[r2SCAN] thorium rhenium silicide (Th3Re5Si5) in Amm2, #38: N(EF) = 0.52 per eV per atom
[r2SCAN] lutetium gold antimonide (LuAuSb) in P6_3/mmc, #194: net spin moment = 0.00 μB per atom
[r2SCAN] Os3Pt in P63/mmc: net spin moment = 0.00 μB per atom
[r2SCAN] Na5CoO4F2 in C2/c, #15: net spin moment = 0.00 μB per atom
[G0W0 with the Wannier-Mott model (from r2SCAN)] thallium niobium telluride (Tl3NbTe4) in I-43m, #217 (remark: with the binding by the Wannier-Mott model): calculated optical energy gap from BSE on top of G0W0 = 2.03 eV
[r2SCAN+rVV10] barium platinum oxide (BaPt2O4) in C2/m, #12: calculated lowest direct bandgap = 2.02 eV
[r2SCAN] Au2CuAl in Fm-3m: volumetric mass density = 13.31 g/cm³, decomposition energy (negative if stable) = -19 meV/atom, cohesion energy = 3.84 eV/atom, N(EF) = 0.25 per eV per atom
[HSE06] lutetium indium nitride (Lu3InN4) in Pm-3m, #221: calculated lowest direct bandgap = 0.75 eV
[r2SCAN] lanthanum carbide (LaC6) in P6_3/mmc, #194: calculated energy gap = 0.00 eV
[r2SCAN] Ba2Ag intermetallic in Fm-3m, #225: net spin moment = 0.00 μB per atom
[r2SCAN] Rb2Be2MnS4 in C2/c: volumetric mass density = 3.19 g/cm³, decomposition energy (negative if stable) = 15 meV/atom, cohesion energy = 3.97 eV/atom
[r2SCAN+rVV10] wurtzite GaAs in P6_3mc, #186: volumetric mass density = 5.34 g/cm³, decomposition energy (negative if stable) = 12 meV/atom, cohesion energy = 3.48 eV/atom [expt.: GaAs (F-43m): cohesive energy = 3.35 eV per atom (Born-Haber cycle); GaAs (zincblende, F-43m): density = 5.317 g/cm³ (300 K)]
[PBE] strontium fluoride (SrF) in Fm-3m, #225: net spin moment = 0.00 μB per atom
[r2SCAN] Zr6CdPb intermetallic in P-6m2, #187: volumetric mass density = 7.97 g/cm³, cohesion energy = 4.90 eV/atom, N(EF) = 0.56 per eV per atom
[r2SCAN+rVV10] Ba2P2PoS5 in P-1, #2: enthalpy of formation = -1.26 eV/atom
[r2SCAN] K5AgO2I2 in Pbam, #55: volume = 27.9 Å^3/atom
[HSE06] NbSBr in I-4m2, #119: calculated energy gap = 0.73 eV
[PBE] URu2Sn intermetallic in Fm-3m, #225: volumetric mass density = 12.64 g/cm³, cohesion energy = 5.96 eV/atom, N(EF) = 1.16 per eV per atom
[r2SCAN] thorium silicide (Th7Si3) in P6_3mc, #186: enthalpy of formation = -0.40 eV/atom
[r2SCAN] NdCuOTe in P4/nmm, #129 (remark: 4f levels left out): calculated energy gap = 1.68 eV [expt.: band gap = 2.26 eV (293 K, optical absorption edge)]
[PBEsol+DMFT at 600 K with U = 7 eV] barium vanadium oxide (Ba2VO4) in I4/mmm, #139, u: 7.0, double counting: following, kelvin: 600: magnetic-ion contribution to the states at the poorer edge of the DMFT gap (0 if there is no gap or a wide band sets it) = 81 %
[r2SCAN] LiLa(CN2)2 in P2_1/m, #11: volume = 12.8 Å^3/atom
[HSE06] sodium copper indium iodide (NaCu2InI6) in C2, #5: calculated energy gap = 1.85 eV
[PBE] nickel hafnium nitride (NiHf2N2) in I4/mmm, #139: enthalpy of formation = -1.37 eV/atom